2H-CuAlO2 (P63/mmc), +1.6% biaxial strain in the (10-10) plane / r²SCAN / volume: 10.1 Å³ per atom [observed: unstrained CuAlO2 (P63/mmc): volume = 9.99 Å³/atom (diffraction)]